DFT results

TaV₁₅Si₈O₅₆ (No. 146) was studied in DFT-r2SCAN, where its formation energy from the elements equals -2.6 eV atom⁻¹.

As measured, Au (Fm-3m) has a shear modulus of 28 GPa (fcc, polycrystal) and a Young's modulus of 79 GPa (annealed). Au (No. 225) was studied in DFT-PBEsol, where its shear modulus equals 24 GPa and its modulus of elasticity equals 68 GPa.

Within DFT-r2SCAN, the (10-10) surface of Zr7Pd3 (P63mc) is found to have an E_vac − E_F of 3.6 eV.

Within DFT (LDA), La₄CoIn (No. 12) is found to have a ρ of 7.43 g/cm^3, a decomposition energy (negative if stable) of 23 meV/atom and a D(E_F) of 0.91 per eV per atom.

Within DFT-r2SCAN, YbB₁₂ (No. 225) is found to have a formation energy from the elements of -0.2 eV atom⁻¹.

Within DFT-r2SCAN, Sc₃Rh₂In₃ (No. 189) is found to have a magnetization M of 0.0 μB per atom.

wurtzite ZnO (101̄0) was studied in the study of adsorption in HSE06+D4 (starting from r2SCAN's structures), where its ΔE_ads(CO) at the HSE06-D4 level equals -0.48 eV.

BeCdSn2P4 (I-4) was studied in DFT-HSE06, where its calculated direct band gap equals 1.61 eV, its calculated band gap with SOC equals 1.58 eV, its ρ equals 4.47 g/cm^3 and its decomposition energy (negative if stable) equals 35 meV/atom.

Within DFT-r2SCAN, NbIn₃₁P₃₂ (No. 215) is found to have a bulk modulus B of 69 GPa.

Within evGW0 from r2SCAN, AlGeSe (R-3m) is found to have a minimum vertical QP gap in eigenvalue-only self-consistent GW with fixed W (evGW0) of 1.76 eV.

CuSn₂As₃ (No. 44) (spin polarization neglected) was studied in r2SCAN+rVV10, where its ρ equals 5.76 g/cm^3, its cohesive energy equals 3.47 eV atom⁻¹ and its D(E_F) equals 0.064 per eV per atom.

In the lab, HfGe (Pnma) shows a band gap of 0 eV (metallic, no gap). HfGe (No. 71) was studied in DFT-r2SCAN, where its calculated band gap E_g equals 0.0 eV.

Within r2SCAN+U+rVV10, VOBr (Pmmn) is found to have a shear modulus of 28 GPa and a modulus of elasticity of 69 GPa.

Within DFT-r2SCAN, Zr₆Sb₂N (No. 38) is found to have a ρ of 7.21 g/cm^3, a decomposition energy (negative if stable) of 242 meV/atom, a cohesive energy of 5.61 eV atom⁻¹ and a D(E_F) of 0.62 per eV per atom.

Within DFT-r2SCAN, NiCuSb2 (Pmma) is found to have a bulk modulus B of 104 GPa.

Within DFT-r2SCAN, Mo₃Be₂B₂ (No. 71) is found to have a formation energy from the elements of -0.4 eV atom⁻¹.